Simulation summary

At the HSE06@PBE level, SrGaSnH [P3m1, no. 156] (with the lattice vectors of BaGaSnH) shows a calculated smallest direct gap of 0.807 eV.
At the DFT (PBEsol) level, w-aluminum nitride (at 20 GPa) shows a calculated smallest direct gap of 4.809 eV. In experiments on AlN (hexagonal, P63mc) at ambient pressure, the band gap is 6.28 eV (0 K).
At the PBE0@PBE level, 2H-SnS2 [P-3m1] (+0.5% biaxial strain in the (0001) plane) shows a calculated smallest direct gap of 3.112 eV. Experimentally, unstrained SnS2 (P-3m1) has a smallest direct gap of 2.88 eV (optical measurement).
At the GW (G₀W₀@LDA) level, BaGaSiH [P3m1, no. 156] shows a calculated smallest direct gap of 1.250 eV.
According to PBE0, potassium fluoride [Fm$\bar{3}$m, no. 225] has a calculated smallest direct gap of 9.136 eV. In the lab, it shows a band gap of 10.9 eV (rocksalt, 80 K, direct, Γ15(3/2)-Γ1 interband threshold, optical absorption).
According to HSE06@PBE, B1 cesium chloride has a calculated smallest direct gap of 6.368 eV. Measurements on CsCl (Pm-3m) find a band gap of 8.3 eV.
According to DFT-LDA, hexagonal lanthanum oxide [P$\bar{3}$m1, no. 164] (at 10 GPa) has a calculated smallest direct gap of 3.770 eV. Experimentally, La2O3 (C-form, Ia-3) has an optical gap of 5.6 eV (film, onset of strong absorption, UV absorption edge).
According to DFT (PBEsol), wurtzite boron nitride (-1% biaxial strain parallel to (10$\bar{1}$0)) has a calculated smallest direct gap of 8.163 eV. When BN (hexagonal layered, P63/mmc) is measured, the smallest direct gap is 6.36 eV (film, 300 K, photocurrent excitation spectroscopy).
At the DFT-LDA level, wurtzite zinc oxide shows a calculated smallest direct gap of 0.805 eV. When it is measured, the band gap is 3.4 eV (wurtzite, 300 K).
At the PBE0@PBE level, rock-salt magnesium selenide shows a calculated smallest direct gap of 4.246 eV. Experimentally, MgSe (zincblende, F-43m) has a band gap of 4.0 eV.
According to RPBE, HfPtSi [F$\bar{4}$3m, no. 216] (+0.75% biaxial strain parallel to (111)) has a calculated smallest direct gap of 1.999 eV.
At the DFT (PBEsol) level, CuAu-type In$_{0.5}$Ga$_{0.5}$P (+3% (001) biaxial strain, out-of-plane dimension fixed) shows a calculated smallest direct gap of 0.591 eV. Experiment gives unstrained In0.5Ga0.5P (alloy, F-43m) a band gap of 1.9 eV (295 K).
According to HSE06@PBE, antifluorite potassium sulfide (at 6 GPa) has a calculated smallest direct gap of 4.418 eV.
At the GW (G₀W₀@PBE) level, strontium telluride [Fm$\bar{3}$m, no. 225] (with the lattice vectors of BaTe) shows a calculated smallest direct gap of 3.452 eV. When unstrained SrTe (Fm-3m) is measured, the smallest direct gap is 3.6 eV (optical spectroscopy).
According to DFT (r2SCAN), AlB$_2$N$_2$P [P3m1, no. 156] (+1.5% biaxial strain parallel to (0001)) has a calculated smallest direct gap of 1.590 eV.
At the HSE06@PBE level, BGaP$_2$ [P$\bar{4}$m2, no. 115] shows a calculated smallest direct gap of 1.442 eV.